First-principles data

Crystal & Space group & System & observed & Functional & Remark & Result \\
\hline
AgMo & Cmmm & - & - & DFT-r2SCAN & doubtful: it includes the strain energy of another functional's geometry & energy of formation 0.54 eV/atom \\
CdGeMgO$_{6}$Si & R3 & -3% biaxial strain in the (0001) plane & - & DFT-PBEsol & - & mean electron mass 0.33 m_e \\
BiCuO$_{3}$ & R$\bar{3}$c & at 6 GPa & - & DFT (LDA) & doubtful & density of states within about 0.2 eV of the Fermi level 0.294 states/eV per atom \\
Pb$_{2}$STe$_{3}$Zn$_{2}$ & Pm & - & - & DFT-PBEsol & - & volume 29.1 Å³/atom \\
O$_{10}$SbTa$_{3}$ & Pmm2 & -1.2% uniaxial strain along [001] & - & DFT-PBEsol & - & hole mass (harmonic mean over directions) 1.897 m_e; energy relative to the unstrained cell 1.869 meV/atom; uniaxial stress, positive in tension -3.483 GPa \\
Ca2Nb2O7 & Fd-3m & - & volume 12.56 Å³/atom (diffraction) & DFT-PBEsol & - & volume 12.8 Å³/atom \\
C$_{5}$CrTa$_{3}$V & R3m & - & - & PET-OMat-S (machine-learned potential) & - & bulk modulus 275 GPa \\
HfTiSiGeO8 & I-4m2 & - & - & DFT-PBE & doubtful: it includes the strain energy of another functional's geometry & energy of formation -2.67 eV/atom \\
HfPtSSe$_{3}$ & - & freestanding sheet, +1% biaxial strain in its plane & - & HSE06@PBE & doubtful & ionization energy 5.92 eV \\
GaN$_{2}$Sc & R$\bar{3}$m & - & - & DFT-PBEsol & without LO-TO splitting & top optical phonon 638 cm-1 \\
MoN$_{2}$Zr & P$\bar{3}$m1 & +3% biaxial strain in the (11-20) plane & - & DFT (LDA) & - & density of states within about 0.2 eV of the Fermi level 0.295 states/eV per atom; energy relative to the unstrained cell 37.81 meV/atom; mean in-plane stress, positive in tension 18.70 GPa \\
GeO$_{4}$Sn$_{2}$Zn & Cm & at 8 GPa & - & rev-vdW-DF2 & - & volume 13.4 Å³/atom \\